Calculated properties

crystal, space group, case, method, remark, result, experiment
Al3InN4, #215, "Ga_In, site fraction 1/4", PBE, -, calculated widest gap near the Fermi level 2.548 eV; calculated gap between filled and empty levels 2.548 eV, -
InAlN2(110) slab, #122, d_slab = 6.6 Å, PBE0@PBE, -, calculated smallest direct gap 3.142 eV, "Al0.5In0.5N (alloy, wurtzite, P63mc): optical gap = 2.56 eV (film, sputtered on sapphire, degenerate n-type 10^20-10^21 cm-3, Burstein-Moss shifted)"
CdZnTe2(110) slab, #122, d_slab = 6.7 Å, PBEsol, -, ionization energy 5.26 eV, -
Zn2SiO4, #122, "Zn_Si^{0}, 28-atom supercell", PBE, -, mean outward shift of the defect site's first shell of neighbours 0.253 Å; largest shift of a host atom 0.254 Å, -
ZnTe, #186, -, PBEsol, -, lattice constant a 4.275 Å; lattice constant c 14.02 Å, -
antifluorite Be2B, -, "N_i^{0}, supercell of 48 atoms, under beryllium-rich conditions", PET-OMAD-S (machine-learned potential), -, formation energy -2.40 eV, -
Cs2Se, Pnma, "(001) surface, 10.7 Å film", LDA, doubtful: it includes the strain energy of another functional's geometry, surface energy 0.21 J/m2, -
zinc-blende CdO(110) slab, -, d_slab = 7.2 Å, SevenNet-l3i5 (machine-learned potential), -, surface energy 0.71 J/m2, "CdO (Fm-3m): mean surface energy = 0.5 J/m² (rough surface enthalpy from heat of dissolution of powder, heat of solution calorimetry)"
Sn2S3Se(110) slab, #44, d_slab = 15.7 Å, HSE06@PBE, -, calculated band gap 1.34 eV, -
B20 MnSi, -, -, LDA, -, volume 10.9 Å³/atom, volume = 11.82 Å³/atom (diffraction)
CuPt-ordered GaAlAs2, R3m, "(11-20) surface, 12.0 Å film", PBEsol, -, mean distance to the nearest neighbour 2.448 Å; distance between the film's outermost nuclei 10.55 Å; shortest distance between two atoms 2.428 Å, -
FePtNi, P3m1, "(11-20) surface, 4.0 Å film", PBEsol, -, net magnetic moment 1.38 μB/atom, -